First-principles data

TlBiO3 (space group Pm-3m); LDA; ν$_{H}$: 0.272; longitudinal sound velocity v$_{l}$ (polycrystalline): 4.366 km/s; transverse wave speed c$_{T}$ in a polycrystalline solid: 2.443 km/s; Debye temperature from elastic constants: 326.7 K
rock-salt InSb (space group Fm-3m); MS2; ν$_{H}$: 0.413; vs experimental value: InSb (sphalerite, F-43m): Poisson's ratio = 0.27
cubic gallium(III) phosphide (space group F$\bar{4}$3m), at the lattice parameters of GaAs; LAK; ν$_{H}$: 0.105; longitudinal sound velocity v$_{l}$ (polycrystalline): 5.627 km/s; transverse wave speed c$_{T}$ in a polycrystalline solid: 3.737 km/s; Debye temperature from elastic constants: 422.6 K; vs experimental value: unstrained GaP (F-43m): Poisson's ratio = 0.305 (298 K), longitudinal speed of sound = 6.3 km/s, transverse speed of sound = 3.75 km/s; unstrained GaP (cubic, F-43m): Debye temperature = 445 K (300 K)
cubic ordered CsI$_{0.5}$Br$_{0.5}$ (space group Fm$\bar{3}$m); PBEsol; ν$_{H}$: 0.287; longitudinal sound velocity v$_{l}$ (polycrystalline): 2.236 km/s; transverse wave speed c$_{T}$ in a polycrystalline solid: 1.221 km/s; Debye temperature from elastic constants: 116.2 K
vacancy-ordered double perovskite cesium chloroplatinate; PBEsol; ν$_{H}$: 0.259; longitudinal sound velocity v$_{l}$ (polycrystalline): 2.239 km/s; transverse wave speed c$_{T}$ in a polycrystalline solid: 1.277 km/s; Debye temperature from elastic constants: 137.1 K
cubic SnOS (space group P2$_{1}$3); PBEsol; ν$_{H}$: 0.416; longitudinal sound velocity v$_{l}$ (polycrystalline): 4.767 km/s; transverse wave speed c$_{T}$ in a polycrystalline solid: 1.804 km/s; Debye temperature from elastic constants: 243.5 K
rock-salt MgS (space group Fm-3m); r2SCAN; ν$_{H}$: 0.210; longitudinal sound velocity v$_{l}$ (polycrystalline): 7.709 km/s; transverse wave speed c$_{T}$ in a polycrystalline solid: 4.671 km/s; Debye temperature from elastic constants: 591.9 K
zincblende aluminium phosphide (space group F$\bar{4}$3m); PBE; ν$_{H}$: 0.261; empirically estimated Vickers hardness: 7.116 GPa; longitudinal sound velocity v$_{l}$ (polycrystalline): 7.944 km/s; transverse wave speed c$_{T}$ in a polycrystalline solid: 4.520 km/s; Debye temperature from elastic constants: 543.4 K; vs experimental value: Knoop hardness = 500 kgf/mm² (zincblende), Debye temperature = 687 K (300 K)
ScF3 (space group Pm-3m); PBE; ν$_{H}$: 0.301; longitudinal sound velocity v$_{l}$ (polycrystalline): 7.562 km/s; transverse wave speed c$_{T}$ in a polycrystalline solid: 4.031 km/s; Debye temperature from elastic constants: 524.0 K
simple cubic arsenic; PBE+D3(BJ); ν$_{H}$: 0.290; longitudinal sound velocity v$_{l}$ (polycrystalline): 4.717 km/s; transverse wave speed c$_{T}$ in a polycrystalline solid: 2.565 km/s; Debye temperature from elastic constants: 316.4 K; vs experimental value: As (R-3m): Debye temperature = 285 K (approximate value)
antiperovskite Cr3GaN (space group Pm-3m); PBEsol; ν$_{H}$: 0.294; longitudinal sound velocity v$_{l}$ (polycrystalline): 7.612 km/s; transverse wave speed c$_{T}$ in a polycrystalline solid: 4.108 km/s; Debye temperature from elastic constants: 618.0 K
cubic ordered Cd$_{0.25}$Zn$_{0.75}$Te (space group P$\bar{4}$3m); PBEsol; ν$_{H}$: 0.313; longitudinal sound velocity v$_{l}$ (polycrystalline): 3.601 km/s; transverse wave speed c$_{T}$ in a polycrystalline solid: 1.878 km/s; Debye temperature from elastic constants: 202.6 K
galena (PbS) (space group Fm-3m); r2SCAN; ν$_{H}$: 0.266; longitudinal sound velocity v$_{l}$ (polycrystalline): 3.742 km/s; transverse wave speed c$_{T}$ in a polycrystalline solid: 2.112 km/s; Debye temperature from elastic constants: 234.8 K; vs experimental value: Poisson's ratio = 0.27 (polycrystal, PECS sintered), longitudinal speed of sound = 3.77 km/s (galena), transverse speed of sound = 1900 m/s, or 1.9 km/s (300 K, ultrasonic pulse-echo), Debye temperature = 227 K (200 K, calorimetric)
zincblende gallium antimonide (space group F$\bar{4}$3m); LAK; ν$_{H}$: 0.233; empirically estimated Vickers hardness: 4.013 GPa; longitudinal sound velocity v$_{l}$ (polycrystalline): 3.837 km/s; transverse wave speed c$_{T}$ in a polycrystalline solid: 2.265 km/s; Debye temperature from elastic constants: 238.7 K; vs experimental value: Poisson's ratio = 0.248 (isotropic average of measured elastic constants), Knoop hardness = 448 kgf/mm² (zincblende, 300 K), longitudinal speed of sound = 4.3 km/s, transverse speed of sound = 2.52 km/s, Debye temperature = 265 K (bulk value)
L12 Al$_{3}$Lu (space group Pm$\bar{3}$m), at the lattice parameters of LuGa$_{3}$; rev-vdW-DF2; ν$_{H}$: 0.180; longitudinal sound velocity v$_{l}$ (polycrystalline): 5.249 km/s; transverse wave speed c$_{T}$ in a polycrystalline solid: 3.277 km/s; Debye temperature from elastic constants: 407.6 K
rocksalt indium(III) nitride, at the lattice parameters of ScN; PBE; ν$_{H}$: 0.291; longitudinal sound velocity v$_{l}$ (polycrystalline): 7.211 km/s; transverse wave speed c$_{T}$ in a polycrystalline solid: 3.915 km/s; Debye temperature from elastic constants: 576.6 K; vs experimental value: unstrained InN (P63mc): Debye temperature = 660 K (calorimetric, fit over narrow temperature range, heat capacity Debye fit)
cubic AuCa$_{6}$SiN$_{2}$ (space group Fm$\bar{3}$m); PBEsol; ν$_{H}$: 0.227; longitudinal sound velocity v$_{l}$ (polycrystalline): 5.493 km/s; transverse wave speed c$_{T}$ in a polycrystalline solid: 3.266 km/s; Debye temperature from elastic constants: 386.9 K
cubic Laves phase LaAl2 (space group Fd-3m); PBEsol; ν$_{H}$: 0.224; longitudinal sound velocity v$_{l}$ (polycrystalline): 5.283 km/s; transverse wave speed c$_{T}$ in a polycrystalline solid: 3.153 km/s; Debye temperature from elastic constants: 371.8 K; vs experimental value: Debye temperature = 374 K (cubic Laves)
alpha-tin (space group Fd$\bar{3}$m); SCAN; ν$_{H}$: 0.267; empirically estimated Vickers hardness: 3.484 GPa; longitudinal sound velocity v$_{l}$ (polycrystalline): 3.604 km/s; transverse wave speed c$_{T}$ in a polycrystalline solid: 2.031 km/s; Debye temperature from elastic constants: 205.2 K; vs experimental value: Debye temperature = 210 K (gray, calorimetric, low-temperature limit); Sn (I41/amd): Poisson's ratio = 0.34 (298 K), Vickers hardness = 7.2 kgf/mm² (polycrystal, 99.8% Sn, cast), transverse speed of sound = 1670 m/s (298 K, rolled); Sn (phase not stated): longitudinal speed of sound = 3.32 km/s (bulk (plate) velocity)
cubic PbZrO3 (space group Pm-3m); PBEsol; ν$_{H}$: 0.291; longitudinal sound velocity v$_{l}$ (polycrystalline): 5.872 km/s; transverse wave speed c$_{T}$ in a polycrystalline solid: 3.187 km/s; Debye temperature from elastic constants: 437.2 K
half-Heusler NiLuSb (space group F$\bar{4}$3m); PBEsol; ν$_{H}$: 0.240; longitudinal sound velocity v$_{l}$ (polycrystalline): 4.467 km/s; transverse wave speed c$_{T}$ in a polycrystalline solid: 2.614 km/s; Debye temperature from elastic constants: 319.9 K; vs experimental value: longitudinal speed of sound = 4.5 km/s (polycrystal, 295 K, ultrasonic pulse measurement), transverse speed of sound = 2.585 km/s (polycrystal, 295 K, ultrasonic pulse measurement)
cubic PTO, at the lattice parameters of BaTiO$_{3}$; PBEsol; ν$_{H}$: 0.265; longitudinal sound velocity v$_{l}$ (polycrystalline): 5.781 km/s; transverse wave speed c$_{T}$ in a polycrystalline solid: 3.268 km/s; Debye temperature from elastic constants: 464.4 K; vs experimental value: unstrained PbTiO3 (perovskite, P4mm): Poisson's ratio = 0.2 (ceramic, approximate); unstrained PbTiO3 (P4mm): Debye temperature = 337 K (polycrystal, calorimetric, specific heat)
diamond-cubic germanium; LDA; ν$_{H}$: 0.220; empirically estimated Vickers hardness: 7.588 GPa; longitudinal sound velocity v$_{l}$ (polycrystalline): 5.093 km/s; transverse wave speed c$_{T}$ in a polycrystalline solid: 3.050 km/s; Debye temperature from elastic constants: 356.8 K; vs experimental value: Poisson's ratio = 0.278 (cubic), Knoop hardness = 750 kgf/mm² (25 g load, orientation-dependent), longitudinal speed of sound = 5.295 km/s (cubic, 0 K), transverse speed of sound = 3.207 km/s (cubic, 0 K), Debye temperature = 375 K (single crystal, from elastic constants, measured elastic constants)
cubic Pt$_{6}$FeMn (space group Fm$\bar{3}$m), at the lattice parameters of MnFeNi$_{6}$; PBE; ν$_{H}$: 0.350; longitudinal sound velocity v$_{l}$ (polycrystalline): 6.946 km/s; transverse wave speed c$_{T}$ in a polycrystalline solid: 3.340 km/s; Debye temperature from elastic constants: 498.9 K
cubic InLa$_{3}$B (space group Pm$\bar{3}$m), at the lattice parameters of La$_{3}$InC; PBE; ν$_{H}$: 0.298; longitudinal sound velocity v$_{l}$ (polycrystalline): 3.730 km/s; transverse wave speed c$_{T}$ in a polycrystalline solid: 2.000 km/s; Debye temperature from elastic constants: 216.8 K
antiperovskite SnSc$_{3}$C; RPBE; ν$_{H}$: 0.176; longitudinal sound velocity v$_{l}$ (polycrystalline): 6.581 km/s; transverse wave speed c$_{T}$ in a polycrystalline solid: 4.128 km/s; Debye temperature from elastic constants: 505.7 K
cubic ordered Ba$_{0.5}$Sr$_{0.5}$HfO$_{3}$ (space group Fm$\bar{3}$m); PBEsol; ν$_{H}$: 0.246; longitudinal sound velocity v$_{l}$ (polycrystalline): 6.307 km/s; transverse wave speed c$_{T}$ in a polycrystalline solid: 3.659 km/s; Debye temperature from elastic constants: 501.6 K
ScTi3N4 (space group Pm-3m); PBE; ν$_{H}$: 0.212; longitudinal sound velocity v$_{l}$ (polycrystalline): 9.901 km/s; transverse wave speed c$_{T}$ in a polycrystalline solid: 5.984 km/s; Debye temperature from elastic constants: 913.7 K
rocksalt hafnium mononitride (space group Fm$\bar{3}$m); PBE; ν$_{H}$: 0.257; longitudinal sound velocity v$_{l}$ (polycrystalline): 5.897 km/s; transverse wave speed c$_{T}$ in a polycrystalline solid: 3.374 km/s; Debye temperature from elastic constants: 491.3 K; vs experimental value: Poisson's ratio = 0.25 (cubic), Debye temperature = 421 K (B1, calorimetric, computed per mole of metal atoms only, low-temperature specific heat)
V (space group Im-3m); PBE; ν$_{H}$: 0.392; longitudinal sound velocity v$_{l}$ (polycrystalline): 6.324 km/s; transverse wave speed c$_{T}$ in a polycrystalline solid: 2.663 km/s; Debye temperature from elastic constants: 375.6 K; vs experimental value: Poisson's ratio = 0.365 (bcc), longitudinal speed of sound = 6000 m/s (bcc), transverse speed of sound = 2.79 km/s (by ultrasonic measurement, on a polycrystal), Debye temperature = 399 K (calorimetric, limit T to 0 K)
cubic lanthanum hexaboride (space group Pm$\bar{3}$m), at the lattice parameters of YB$_{6}$; r2SCAN; ν$_{H}$: 0.209; longitudinal sound velocity v$_{l}$ (polycrystalline): 9.184 km/s; transverse wave speed c$_{T}$ in a polycrystalline solid: 5.569 km/s; Debye temperature from elastic constants: 856.9 K; vs experimental value: unstrained LaB6 (Pm-3m): Poisson's ratio = 0.2, Debye temperature = 468 K (from resistivity below 300 K, all phonon modes considered)
rocksalt strontium selenide (space group Fm$\bar{3}$m); r²SCAN+D3(BJ); ν$_{H}$: 0.228; longitudinal sound velocity v$_{l}$ (polycrystalline): 4.399 km/s; transverse wave speed c$_{T}$ in a polycrystalline solid: 2.611 km/s; Debye temperature from elastic constants: 275.8 K